Calculated properties

| Crystal | Symmetry | System | Functional | Remark | Result | experiment |
|---|---|---|---|---|---|---|
| ordered Hf₀.₇₅Zr₀.₂₅S₁.₂₅Se₀.₇₅ | Cm, no. 8 | - | rev-vdW-DF2 | - | electron effective mass 0.54 mₑ | - |
| Ag₄Lu₃Sc | Im3̄m, no. 229 | - | DFT (PBE) | - | volume per atom 22.1 Å^3/atom | - |
| ordered Cd₀.₅Zn₀.₅Mn₂O₄ | F222, no. 22 | (001) biaxial strain, ε = +3% | RPBE | - | net magnetic moment μ 0.00 μ_B/atom | - |
| TiZrO4 | P-4m2 | - | DFT (PBE) | - | calculated direct band gap 2.491 eV | TiZrO4 (alloy, Pbcn): band gap = 3.65 eV (diffuse reflectance at room temperature) |
| Al₂Ga₃InP₆ | Cm, no. 8 | - | PBE0@PBE | - | calculated direct band gap 2.715 eV | - |
| FeMnNi₆ | P4/mmm, no. 123 | - | DFT (PBE) | - | D(E) averaged from about 0.2 eV below to about 0.2 eV above E_F 0.718 states/eV per atom; electron spin polarization in an energy window around E_F -35.30 %; maximum atom-resolved spin moment 3.184 μ_B | - |
| In3GaP4 | Pmm2 | - | PBE+D3(BJ) | - | electron effective mass 0.07 mₑ | - |
| AlN | - | (112̄0) biaxial strain, ε = +2.4% | PBE0@PBE | - | calculated band gap 5.87 eV | unstrained AlN (wurtzite, P63mc): band gap = 6.2 eV (300 K, direct) |
| GeO₂ | P4₂/mnm, no. 136 | cell parameters taken from TiO₂ | HSEsol | - | calculated direct band gap 2.339 eV | unstrained GeO2 (rutile, P42/mnm): band gap = 4.68 eV |
| Ge₁₁Si | P3m1, no. 156 | - | PET-OMAD-S (machine-learned potential) | without LO-TO splitting | highest Γ-point phonon frequency 379 cm-1 | - |
| Ge₃SSe₂ | P3̄m1, no. 164 | - | LAK | doubtful: it includes the strain energy of another functional's geometry | formation energy from the elements 0.00 eV/atom | - |
| ordered Sn₀.₀₆₂₅Ge₀.₀₆₂₅Si₀.₈₇₅ | P4̄2m, no. 111 | -3% axial strain in the [100] direction | DFT (PBEsol) | - | volume per atom 20.7 Å^3/atom | - |
| MoReTe₄ | - | atomically thin sheet | DFT-LDA | - | workfunction 4.63 eV | - |
| CaPb₃S₂Se₂ | R3̄m, no. 166 | - | PET-OMAD-S (machine-learned potential) | - | volume per atom 26.4 Å^3/atom | - |
| N₃Ti₂Zr | P3̄m1, no. 164 | P3m1 configuration, 33% heteroatomic pairs | vdW-DF-cx | - | calculated band gap 0.00 eV | - |
| YPbPI2 | P-6m2 | at 4 GPa | PBE+D3(BJ) | - | lowest Γ-point phonon frequency excluding acoustic modes (imaginary reported as negative) -155.4 cm-1 | - |
| ordered Li₆W₀.₅Mo₀.₅N₄ | P4̄m2, no. 115 | - | HSE06@PBE | - | calculated band gap 4.18 eV | - |
| Ba₂O₆RuTa | P4/mmm, no. 123 | - | HSE06 hybrid DFT | - | net magnetic moment μ 0.11 μ_B/atom | - |
| ordered GeS₀.₂₅Se₀.₂₅Te₀.₅ | Pm, no. 6 | - | DFT-LDA | doubtful: the gap is so narrow that the bands may be inverted | electron effective mass 0.24 mₑ | - |
| ordered In₁.₅Al₀.₅NAs | C2, no. 5 | - | DFT-LDA | - | calculated band gap 0.00 eV | - |
| MgCdTe2 | P4/mmm | -0.5% uniaxial strain along [001] | PET-OMAD-S (machine-learned potential) | - | energy relative to the unstrained structure 0.201 meV per atom; uniaxial stress (tension positive) -0.495 GPa | - |
| BaS₃Ti | P3m1, no. 156 | - | optB88-vdW | - | lowest Γ-point phonon frequency excluding acoustic modes (imaginary reported as negative) 85.30 cm-1 | - |
| CaF₂ | P4₂/mnm, no. 136 | 2.5 GPa | DFT-LDA | doubtful: it includes the strain energy of another functional's geometry | H − H_fluorite 138.8 meV per atom | - |
| Pb₃S₆W | Fm3̄m, no. 225 | - | PET-OMat-S (machine-learned potential) | - | volume per atom 26.2 Å^3/atom | - |